Calculated properties

Formula, Symmetry, Case, Theory, Result, lab value
K2CuIn3Se6, C2/c, r2SCAN+rVV10 optimized structure, HSE, calculated band gap 1.83 eV, -
crednerite (CuMnO2), -, -, r2SCAN+D3, spin contribution to the Mn magnetic moment 3.25 Bohr magnetons, "ordered moment 3.03 μB (for Mn, 4 K, neutron powder diffraction)"